Formula	Space group	Case	Functional	Remark	Result	experimental value
Cu4TiSe4	P-43m	-	DD-r2SCANH with spin-orbit coupling	-	excess of the least direct gap over the band gap by DD-r2SCANH 0.11 eV	-
Ti2CaO5	P-1	-	DFT-r2SCAN	-	density 3.94 g/cm³; cohesive energy 6.46 eV/atom	-
Au3Y3Sb4	I-43d	-	DFT-r2SCAN	-	formation energy -0.93 eV per atom	-
GeTa2O7	C2	-	DFT-PBE	-	theoretical band gap 3.17 eV	-
AlInMnTe4	I-4	-	DFT-r2SCAN	-	formation energy -0.55 eV per atom	-
HgGdSb2	C222_1	-	DFT-r2SCAN	-	magnetic moment 0.00 μB per atom	-
Y2SiI2	P-3m1	-	r2SCAN+rVV10	-	density 4.71 g/cm³; energy above competing phases -33 meV/atom; cohesive energy 4.63 eV/atom	-
CoFeNaAs2	P4/nmm	-	DFT-r2SCAN	-	formation energy -0.25 eV per atom	-
GaMnBi2O6	Cm	-	r2SCAN+rVV10	-	formation energy -1.71 eV per atom	-
Gd5Rb17O16	Cm	-	DFT-r2SCAN	the magnetic order is undecided	largest atomic moment 6.79 μB; magnetisation 0.09 T; lead of parallel spins over the best other order -1 meV per magnetic atom	-
MnNi2NaO6	C2	-	r2SCAN+U	-	density 4.13 g/cm³	-
NiMg3O4	Pm-3m	pH: 7	a Pourbaix diagram (r2SCAN+U, with tabulated energies of ions and oxides)	-	share of its atoms other than O and H that dissolve or leave as gas at pH 7 and 1.23 V 100 %; volume of the solids with oxygen that it turns into at pH 7 and 1.23 V, over its own 0.0	-
GaNi12Si6	R-3m	-	DFT-PBE	-	magnetic moment 0.00 μB per atom	-
Ga2Be12Pd3Nb2	R-3m	-	DFT-r2SCAN	-	density 5.87 g/cm³; cohesive energy 4.26 eV/atom; states at Fermi level 0.36 per eV per atom	-
ZrHf2O6	P4_2/nmc	-	DFT-r2SCAN	-	magnetic moment 0.00 μB per atom	-
Fe2RbTe3	Cmcm	transition: Néel	r2SCAN+rVV10 fit to orders, Monte Carlo	-	Néel temperature by the fit to orders 323 K	-
Cu2MgSnS4	I-42m	-	DFT-HSE06	-	theoretical band gap 1.51 eV	band gap 1.6 eV
CrVAs2O6	P-31c	-	r2SCAN+rVV10	-	density 4.47 g/cm³; energy above competing phases 13 meV/atom	-
ThMgF6	Fm-3m	-	PBE0	-	theoretical band gap 9.93 eV	-
KNi2Ge2	I4/mmm	no spin	r2SCAN+rVV10	-	volume 19.6 Å³ per atom	-
BaCd2P2O8	R-3	-	DFT-r2SCAN	-	density 5.36 g/cm³; energy above competing phases 8 meV/atom; cohesive energy 4.99 eV/atom	-
RhMgCaH5	P4/nmm	-	DFT-r2SCAN	-	energy above competing phases -1 meV/atom	-
Cr5Ga3	I4/mcm	-	DFT-PBEsol	-	volume 12.6 Å³ per atom	-
CdNa2H4	Fd-3m	-	DFT-r2SCAN	-	theoretical band gap 2.87 eV	-
Cr2Fe3CuS8	Imm2	-	DFT-r2SCAN	-	formation energy -0.70 eV per atom	-
HgBaO2	P6_3/mmc	-	r2SCAN+rVV10	-	theoretical least direct gap 2.96 eV	-
AlMg2LiO4	Fmmm	-	DFT-r2SCAN	-	volume 8.6 Å³ per atom	-
Ba2La2MgTi3O12	R-3m	-	r2SCANh	-	magnetic moment 0.00 μB per atom	-
RbLiEu2F6	P4/nmm	-	DFT-PBE	-	largest atomic moment 6.75 μB; magnetisation 0.99 T; size of the spin polarisation at Fermi level 97 %; lead of parallel spins over the best other order 0.0 meV per magnetic atom	-
Hf3B4O12	R32	-	DFT-PBE	-	density 5.40 g/cm³; energy above competing phases 18 meV/atom; cohesive energy 7.17 eV/atom	-
CsC6P	C2/m	-	r2SCAN+rVV10	-	theoretical band gap 0.51 eV	-
Tl2HgO2	C2221	-	r2SCAN+rVV10	-	density 9.93 g/cm³; cohesive energy 2.85 eV/atom	-